DFT results

ordered Mo0.75W0.25Si2 (space group Immm) was studied in PET-OMAD-S (machine-learned potential), where its formation energy from the elements equals -0.56 eV atom⁻¹.

The (11-20) surface of ScZnAlO4 (space group R3m) (6.5 Å film) was studied in PBEsol, where its IP equals 5.42 eV.

In the lab, TaS2 (P63/mmc) shows a work function of 5.6 eV. Within vdW-DF2, a two-dimensional crystal of tantalum disulfide (space group R-3m) (1-layer) is found to have a work function φ of 5.21 eV.

Within PBE, a NiAs-type CuSn(10-10) slab (3.6 Å slab) is found to have an E_surf of 0.61 J/m^2.

The (100) surface of CsCNS (space group Pnma) (4.1 Å film) was studied in r2SCAN, where its conduction band minimum below the vacuum level equals 1.12 eV.

A neutral Hf vacancy (site 2 of 2) in Hf3TiC4 (space group C2/m) (32-atom cell) was studied in PBEsol, where its mean outward displacement of first-shell atoms from the defect site equals 0.090 Å and its maximum host-atom displacement equals 0.123 Å.

B2Ga4P3Sb3 (space group P1) was studied in optB88-vdW (remark: doubtful: it includes the strain energy of another functional's geometry), where its Ga2BP3–Ga2BSb3 mixing energy (Cc endmembers as reference) equals 89.37 meV per atom.

Within PBEsol, a tetrapalladium sulfide(1 0 0) slab (space group P-42_1c) (7.7 Å slab) is found to have a work function φ of 4.93 eV.

In experiments on BaCl2 (Pnma), the formation enthalpy is -859.8 kJ/mol (C23, 298 K). Within PET-MAD-S 1.6 (machine-learned potential), orthorhombic barium chloride (space group Pnma) is found to have a formation energy from the elements of -2.97 eV atom⁻¹.

Within rVV10, Bi substituting for Te (next to 3 W) in WHfS2Te2 (space group P3m1) (1 in 8) is found to have a DOS within ~0.4 eV of EF of 0.570 states/eV per atom.

V2Zr (space group I4_1/amd) (-1.2% biaxial strain in the (001) plane) was studied in PBEsol, where its cell parameter a equals 5.068 Å and its c lattice constant equals 7.438 Å.

Measurements on HgTe (F-43m) find a band gap of 0.0 eV (300 K). HgTe (space group I-4m2) was studied in PBEsol, where its calculated VBM–CBM gap equals 0.00 eV.